{"formula": "B2 PdCu", "case": "at p = 4 GPa", "xc": "SCAN", "volume [Å³/atom]": 12.9, "observed": "PdCu (Pm-3m) at ambient pressure: volume = 13.34 Å³/atom (diffraction)"}
{"formula": "delafossite CuInO2", "sg": "R-3m", "case": "-0.75% [11-20] uniaxial strain", "xc": "HSE06 hybrid DFT", "calculated smallest direct gap [eV]": 2.650, "energy relative to the unstrained cell [meV/atom]": 0.365, "uniaxial stress, positive in tension [GPa]": -1.136}
{"formula": "tetragonal In", "sg": "I4/mmm", "case": "under biaxial strain of +1.5% in the (100) plane", "xc": "GGA-PBEsol", "density of states within about 0.2 eV of the Fermi level [states/eV per atom]": 0.420, "mean Fermi velocity [10⁵ m/s]": 15.72, "Drude plasma energy (mean over directions) [eV]": 10.41, "resistivity times mean free path, ρλ (mean over directions) [10⁻¹⁶ Ω m²]": 7.326, "mean in-plane stress, positive in tension [GPa]": 1.135, "observed": "unstrained In (I4/mmm): plasma energy = 10.9 eV (unrestricted Drude plus two-Lorentz fit)"}
{"formula": "hexagonal La2O3", "sg": "P-3m1", "case": "-1.5% uniaxial strain along [1-100]", "xc": "r2SCAN meta-GGA", "lowest optical phonon at the zone centre (negative if imaginary) [cm⁻¹]": 101.8, "mean electronic relative permittivity": 4.446, "long-wavelength refractive index (mean over directions)": 2.109, "observed": "unstrained La2O3 (P-3m1): electronic permittivity = 4 (from refractive index squared), refractive index = 1.89 (at 2000 nm)"}